When Bi6Rh7Ca4 in Im-3m is calculated with DFT-r2SCAN, the energy of formation is -0.55 eV per atom.
When the (010) surface of Ti2TaSn in Cmcm is calculated with DFT-r2SCAN, the work function is 4.60 eV.
When Mg(BF4)F in C2/c is calculated with r²SCAN+rVV10, the net moment is 0.00 μB per atom.
We ran DFT-r2SCAN on a (001) slab of MnYB in P4/nmm and found that its work function is 3.60 eV.
When PdLi2P2O7 in Imma is calculated with G0W0 from r²SCAN, the calculated excess of the least direct gap over the band gap by G0W0, before the exciton is 0.02 eV.
We ran r²SCAN+rVV10 on Bi7Nd3 in Immm (remark: 4f moments left out) and found that its net moment is 0.00 μB per atom.
We ran DFT-HSE06 on Ca4Sb2Te in I-42d and found that its calculated least direct gap is 2.08 eV and its calculated band gap with spin-orbit coupling is 1.66 eV.
When Ge2TeS in P21/m is calculated with r²SCAN+rVV10, the shear modulus is 16 GPa and the Young's modulus is 40 GPa.
We ran DFT-r2SCAN on Al5Rh4Fe in P4/mmm and found that its density is 7.79 g/cm³, its energy above competing phases is 10 meV/atom, its cohesive energy is 5.41 eV/atom and its states at Fermi level is 0.23 per eV per atom.
We ran DFT-r2SCAN on LaNiAs2 in P4/nmm and found that its volume is 20.5 Å³ per atom.
We ran r²SCAN+rVV10 on Be2MgTe3 in Cc and found that its shear modulus is 27 GPa and its Young's modulus is 69 GPa.
When MoV3O6 in Pna21 is calculated with r²SCAN+U, the lead of the best altermagnetic order over the best other is -13.4 meV per magnetic atom.
When monoclinic FeGe is calculated with DFT-r2SCAN, the net moment is 1.14 μB per atom. Experiment gives FeGe (cubic B20, P213) a saturation moment per atom of 0.5 μB.
We ran DFT-HSE06 on Rb3OCl in Pnma and found that its calculated band gap is 2.52 eV.
When Ru3Si in P4/mmm is calculated with DFT-r2SCAN, the energy of formation is -0.25 eV per atom.
When Cu2Bi2YO4Se2 in I4/mmm is calculated with r²SCAN+rVV10, the density is 7.78 g/cm³, the energy above competing phases is -61 meV/atom, the cohesive energy is 4.69 eV/atom and the states at Fermi level is 0.20 per eV per atom.